Simulation summary

r²SCAN run on Si7Ge (space group P-43m) finished: atomic volume = 20.4 Å³ per atom
HSE06@PBE run on InGaS₃ (space group Cm), +0.75% biaxial strain in the (010) plane finished: calculated VBM–CBM gap = 1.84 eV; vs experiment: unstrained InGaS3 (P61): band gap = 2.73 eV (imaging spectroscopic ellipsometry)
PBE run on HfGe₃O₈ (space group Immm), on the lattice of TiGe3O8 finished: calculated VBM–CBM gap = 1.85 eV
LDA run on InAlGa₂As₂Sb₂ (space group Pm) finished: atomic volume = 26.3 Å³ per atom
PBEsol run on HfSiCSn (space group P3m1) finished: atomic volume = 17.7 Å³ per atom
PET-OMAD-S (machine-learned potential) run on TaSrSe₂ (space group P-6m2) (remark: without LO-TO splitting) finished: top zone-centre optical mode = 254 cm⁻¹
SevenNet-l3i5 (machine-learned potential) run on In₂GeSiO₇ (space group Cm), -2.4% biaxial strain in the (010) plane finished: atomic volume = 12.6 Å³ per atom
LDA run on cubic germanium telluride (space group Fm-3m) (remark: doubtful: the gap is so narrow that the bands may be crossed or inverted) finished: calculated VBM–CBM gap = 0.10 eV; vs experiment: GeTe (R3m): optical gap = 0.8 eV (crystalline, approximate absorption edge, probably Burstein-shifted above the true gap)